Calculated properties

When MgO₂Zn in C2/m (-3% axial strain in the [010] direction) is calculated with PBEsol, the calculated band gap is 2.2 eV. In experiments on MgO2Zn (alloy, P63mc), the band gap is 4.5 eV (film).
We ran PET-OMAD-S (machine-learned potential) on AlIn₄P₂Sb₃ in Cm (+1% (001) biaxial strain) and found that its lowest q = 0 optical phonon frequency ν_opt (minus sign if imaginary) is 38.36 1/cm.
When Zr3NiO in Cmcm (+1.5% biaxial strain in the (010) plane) is calculated with PBEsol, the mean density of states in a window of roughly ±0.2 eV centred on EF is 0.677 states/eV per atom, the energy difference ΔE with respect to the unstrained lattice is 6.372 meV/atom and the average in-plane stress (σxx + σyy)/2 (tensile > 0) is 4.246 GPa.
When Ca2SbBr in P4/mmm is calculated with SOGGA, the atomic volume is 29 A^3/atom.
When C₄GeSn₅ in I4̄ is calculated with PET-MAD-S 1.6 (machine-learned potential), the elastic constant C44 is 83.16 GPa, the Poisson's ratio from the Hill-averaged bulk and shear moduli is 0.254, the empirical Vickers hardness estimate is 9.428 GPa, the vL (polycrystal) is 5.372 km/s, the shear sound speed (polycrystalline) is 3.087 km/s and the Debye temperature from elastic wave velocities is 388.8 K.
We ran PBEsol on BeSe₂Te₃Zn₄ in Cm and found that its directional harmonic mean hole mass ⟨1/mh*⟩⁻¹ is 0.370 m_0.
When AgLiMoO₄ in I4̄ is calculated with LDA, the calculated band gap is 2.8 eV.
We ran SevenNet-l3i5 (machine-learned potential) on BrClH₂Na₄O₂ in Pm and found that its atomic volume is 17 A^3/atom.
We ran LC-ωPBE on Li₂SSe₂Si in Imm2 and found that its Debye temperature from elastic wave velocities is 272.3 K.
We ran r2SCAN on CuHfLaS₄ in Imma and found that its atomic volume is 24 A^3/atom.
When Al₄Ga₃P₆Sb in R3m is calculated with PET-MAD-S 1.6 (machine-learned potential), the atomic volume is 21 A^3/atom.
When Ga₂GeSe in I4̄2d (at a pressure of 4 GPa) is calculated with HSE06, the cell parameter a is 5.636 angstrom, the length of lattice vector c is 11.40 angstrom, the mass density is 5.340 g cm⁻³, the mean nearest-neighbour (NN) spacing is 2.420 angstrom, the shortest Se–neighbor distance in the first coordination shell is 2.513 angstrom and the longest Se bond length in the first coordination shell is 2.513 angstrom.
When LiPSr in P6̄m2 (under biaxial strain of +2.4% in the (112̄0) plane, other dimensions fixed) is calculated with LDA (remark: without LO-TO splitting), the maximum zone-center phonon frequency (no LO-TO splitting) is 433 1/cm.
When HfO₆SiZn₂ in R3 is calculated with r2SCAN+D3(BJ)-ATM, the low-frequency dielectric constant is 25.
We ran MACE-MPA-0 (machine-learned potential) on WNi2Au in P4/mmm (remark: without LO-TO splitting) and found that its maximum zone-center phonon frequency (no LO-TO splitting) is 210 1/cm.
We ran r2SCAN on ScZrF6 in Fm-3m (remark: without LO-TO splitting) and found that its maximum zone-center phonon frequency (no LO-TO splitting) is 529 1/cm.
We ran HSE06 on Cs2SrSnTe4 in I-42m (on the lattice of Rb2SrSnTe4) (remark: without LO-TO splitting) and found that its maximum zone-center phonon frequency (no LO-TO splitting) is 186 1/cm.
When Ca₂SrZn in P4/mmm is calculated with HSE06, the bulk modulus is 19 GPa.
We ran PBEsol on GeHf₂ in I4/mcm (-1% (001) biaxial strain) and found that its mean density of states in a window of roughly ±0.2 eV centred on EF is 0.417 states/eV per atom, its energy difference ΔE with respect to the unstrained lattice is 3.670 meV/atom and its average in-plane stress (σxx + σyy)/2 (tensile > 0) is -3.154 GPa.
When GePb₅Sn₂ in Pm (+3% (001) biaxial strain) is calculated with HSE06 (remark: doubtful), the energy difference ΔE with respect to the unstrained lattice is 14.50 meV/atom.
When Au₃Ta₄ZnZr₄ in I4mm is calculated with MACE-MPA-0 (machine-learned potential) (remark: without LO-TO splitting), the maximum zone-center phonon frequency (no LO-TO splitting) is 183 1/cm.
When Au2SnSb in R-3m (+1.5% biaxial strain in the (11-20) plane) is calculated with PBEsol, the atomic volume is 23 A^3/atom.
When BaO₂ (barium peroxide) in Immm is calculated with r2SCAN+D3(BJ)-ATM, the ΔEf is -2.0 eV per atom. As measured, BaO2 (I4/mmm) has a formation enthalpy of -629.7 kJ/mol (298 K).
When ZnHfN2 in P3m1 (+3% uniaxial strain along [0001]) is calculated with evGW0@r2SCAN, the calculated minimum direct energy gap is 3.378 eV.